Formula, Space group, Case, experiment, Functional, Result
NbTe2, P63/mmc, -, NbTe2 (C2/m): volume 26.20 Å³/atom (diffraction), r²SCAN+D4, mean atomic volume 28.1 A^3/atom
triclinic LiMoO2 (lithium molybdenum oxide), P-1, -, -, hybrid DFT (HSE06), theoretical band gap Eg 1.82 eV
half-Heusler TaPtGa, -, temperature: 300, -, Boltzmann equation in r²SCAN, "lattice thermal conductivity (κxx + κyy + κzz)/3 at room temperature in r2SCAN 30.4 W/m-K; worst-direction phonon thermal conductivity kph at room temperature (Boltzmann transport, r2SCAN) 30.41 W/m-K; r2SCAN Boltzmann-transport lattice thermal conductivity anisotropy (highest/lowest direction) at room temperature 1.00; mean fractional phonon linewidth at room temperature from r²SCAN Boltzmann transport calculations 0.30 %; proportion of κL due to wave-like phonon tunnelling at room temperature (Boltzmann equation, r2SCAN) 1.00 %"
rhombohedral Hf-Ta-W-Re compound HfTaW3Re, R3m, -, -, DFT-PBEsol, mean atomic volume 17.2 A^3/atom
rhombohedral Pb3Mo2O9 (lead molybdenum oxide), R-3m, -, -, r²SCANh, mean atomic volume 12.9 A^3/atom
tetragonal In4SbP3, P-4m2, "start: r²SCAN, carriers: holes", -, "G0W0@r²SCAN, with spin-orbit coupling where it matters, averaged at 300 K, over all directions", average hole effective mass (G0W0) 0.27 m₀
trigonal Ga2AlP3 (gallium aluminum phosphide), P3m1, -, -, DFT (r2SCAN), formation energy from the elements -0.60 eV/atom
tetragonal NaZnAs (sodium zinc arsenide), P4/nmm, -, -, hybrid DFT (HSE06), formation energy from the elements -0.51 eV/atom
trigonal CrVN2 (chromium vanadium nitride), P-3m1, -, -, revTPSS, maximum magnetic moment on an individual atom 0.85 μ_B; magnetisation μ0M 0.00 T; magnitude of the spin polarization at the Fermi level 0.00 %; min(E_non-FM) − EFM -32 meV per magnetic atom
hexagonal NaTaW2Si6N12, P-62m, -, -, DFT (r2SCAN), calculated density 6.09 g/cc; decomposition energy ΔEd (compound minus competing phases) 10 meV per atom; cohesive energy (E_coh) 6.17 eV/atom
CaY3O2N2, I4/mmm, -, -, "r²SCAN, for the best-conducting or the mean polarisation", Epl of the lowest plasmon mode (best-conducting or average polarization) 2.00 eV
tetragonal CsPd2P2 (cesium palladium phosphide), I4/mmm, (103) facet, -, DFT (r2SCAN), work function 3.84 eV